DFT results

Q: What does PET-MAD-S 1.6 (machine-learned potential) give for In2GaAl9N12 (space group P31m)?
A: The K_0 is 187 GPa.

Q: What does MACE-MPA-0 (machine-learned potential) give for HfTaNbC3 (space group P3m1)?
A: The K_0 is 331 GPa.

Task: estimate the PBEsol result for Cd4SO3 (space group Pm-3m).
Answer: K_0 120 GPa

Q: What does LDA give for TaNb2CN2 (space group Immm)?
A: The K_0 is 344 GPa.

Q: What does PET-MAD-S 1.6 (machine-learned potential) give for AlInB4N6 (space group Cm)?
A: The K_0 is 175 GPa.

Task: estimate the LDA result for AlIn3 (space group I4/mmm).
Answer: K_0 52 GPa

Q: What does r2SCAN give for Mg2Bi3SbO12 (space group Cmm2)?
A: The K_0 is 152 GPa.

Task: estimate the MACE-MPA-0 (machine-learned potential) result for LaGe2TaO8 (space group I-4m2).
Answer: K_0 170 GPa

Q: What does PET-OMat-S+D3(BJ) (machine-learned potential) give for In4Al3GaS2Se6 (space group P3m1)?
A: The K_0 is 33 GPa.

Q: What does MACE-MPA-0 (machine-learned potential) give for Y2TaNbO8 (space group P1)?
A: The K_0 is 145 GPa.

Task: estimate the PBEsol result for Y2ScInN4 (space group R3m).
Answer: K_0 182 GPa

Task: estimate the r2SCAN result for zinc-blende InP (space group F-43m).
Answer: K_0 68 GPa
In the lab, it shows a bulk modulus of 71 GPa (from measured elastic constants).